First-principles data

Within PBEsol, Ga replacing Be (Ga<sub>Be</sub>) in NaBeSb (No. 194) (-1.6% (0001) epitaxial strain, dopant fraction 1/8) is found to have a unit-cell parameter a of 4.074 Å, a c-axis length of 9.360 Å, a doped-site bond distance d<sub>avg</sub>, averaged over the 3 nearest neighbours of 2.512 Å and a change in average atomic volume of 1.464 %. Within PBEsol, Zr2AlN (P63/mmc) is found to have a unit-cell parameter a of 3.222 Å, a c-axis length of 14.32 Å, a ρ of 5.765 g/cm^3, a mean nearest-neighbour (NN) spacing of 2.429 Å and a shortest interatomic distance of 2.248 Å. Within PBEsol, cotunnite-type CaH2 (Pnma) is found to have a unit-cell parameter a of 5.808 Å, a lattice constant b of 3.532 Å and a c-axis length of 6.682 Å. In the lab, it shows a = 5.925, b = 3.581, c = 6.776 Å (diffraction, on the paper's own axes). Within PBE+D3(BJ), As replacing Se (As<sub>Se</sub>) (site 5 of 7) in ordered Ti<sub>0.25</sub>Zr<sub>0.75</sub>S<sub>0.25</sub>Se<sub>1.75</sub> (No. 156) (1 out of 21) is found to have a unit-cell parameter a of 3.660 Å, a c-axis length of 23.59 Å, a doped-site bond distance d<sub>avg</sub>, averaged over the 3 nearest neighbours of 2.672 Å and a change in average atomic volume of -0.963 %. LiAsSe2 (C2/m) was studied in PBEsol, where its unit-cell parameter a equals 7.689 Å, its lattice constant b equals 7.672 Å, its c-axis length equals 5.567 Å, its ρ equals 4.858 g/cm^3, its mean nearest-neighbour (NN) spacing equals 2.494 Å and its cell angle beta (conventional cell) equals 93.16 deg. Sb replacing Sn (Sb<sub>Sn</sub>) (4-fold site) in SnCSi (No. 156) (1 out of 8) was studied in PBEsol, where its unit-cell parameter a equals 3.653 Å, its c-axis length equals 8.932 Å, its doped-site bond distance d<sub>avg</sub>, averaged over the 4 nearest neighbours equals 2.184 Å and its change in average atomic volume equals 0.128 %. PtNiSi<sub>2</sub> (No. 31) was studied in PBE, where its unit-cell parameter a equals 3.499 Å, its lattice constant b equals 5.421 Å and its c-axis length equals 5.856 Å. Within PBE, ZnS (No. 160) is found to have a unit-cell parameter a of 3.847 Å and a c-axis length of 37.77 Å. As measured, it has a = 3.82, c = 37.44 Å (12R, hexagonal axes). N substituting for C (site 6 of 6) in SnSi5C6 (P3m1) (5.56% N) was studied in PBE, where its unit-cell parameter a equals 3.160 Å, its c-axis length equals 15.75 Å, its doped-site bond distance d<sub>avg</sub>, averaged over the 4 nearest neighbours equals 2.036 Å and its change in average atomic volume equals -0.560 %. Within LDA, O replacing N (O<sub>N</sub>) (next to 6 Mo) in ordered W<sub>0.25</sub>Mo<sub>0.75</sub>N (No. 164) (doped with 6.25% oxygen) is found to have a unit-cell parameter a of 2.821 Å, a c-axis length of 11.34 Å, a doped-site bond distance d<sub>avg</sub>, averaged over the 6 nearest neighbours of 2.199 Å and a change in average atomic volume of 0.291 %. Within PBEsol, Ta replacing Nb (Ta<sub>Nb</sub>) (next to 6 N) in Nb<sub>3</sub>CN<sub>2</sub> (No. 187) (1 out of 12) is found to have a unit-cell parameter a of 2.964 Å, a c-axis length of 8.546 Å, a doped-site bond distance d<sub>avg</sub>, averaged over the 6 nearest neighbours of 2.197 Å and a change in average atomic volume of 0.022 %. Within PBEsol, V substituting for Hf in HfZrN2 (P4/mmm) (1 in 8) is found to have a unit-cell parameter a of 3.185 Å, a c-axis length of 4.505 Å, a doped-site bond distance d<sub>avg</sub>, averaged over the 6 nearest neighbours of 2.252 Å and a change in average atomic volume of -1.172 %. InAl<sub>5</sub>N<sub>6</sub> (No. 156) was studied in PBEsol, where its unit-cell parameter a equals 3.160 Å and its c-axis length equals 15.63 Å. Ta replacing Ti (Ta<sub>Ti</sub>) in half-Heusler TiPtSn (1 out of 8) was studied in PBEsol, where its unit-cell parameter a equals 6.164 Å, its doped-site bond distance d<sub>avg</sub>, averaged over the 4 nearest neighbours equals 2.648 Å and its change in average atomic volume equals 0.486 %. Within PBE, GeSiCSn (No. 156) is found to have a unit-cell parameter a of 3.750 Å, a c-axis length of 6.243 Å, a ρ of 5.055 g/cm^3, a mean nearest-neighbour (NN) spacing of 2.120 Å and a shortest interatomic distance of 1.920 Å. Y5Si3 (P63/mcm) was studied in PBEsol, where its unit-cell parameter a equals 8.372 Å and its c-axis length equals 6.282 Å. In experiments on it, a = 8.42 Å.